Calculated properties

[PBEsol+DMFT] Au6NiBi (space group P4/mmm): largest lasting moment of a d shell in the paramagnet = 0.365 μB, largest instantaneous moment of a d shell = 1.000 μB, mass enhancement of the quasiparticles = 1.704
[r2SCAN+rVV10] W2Sn3Se10 (space group C2/m): volume = 24.7 Å³ per atom
[MS2] zircon-type ScVO4 (space group I41/amd): volume = 11.9 Å³ per atom; vs lab value: volume 11.79 Å³/atom (296 K, diffraction)
[MACE-MPA-0 (machine-learned potential)] LiAgGe2 (space group P-6m2): lowest optical phonon at the zone centre (negative if imaginary) = -40.00 cm⁻¹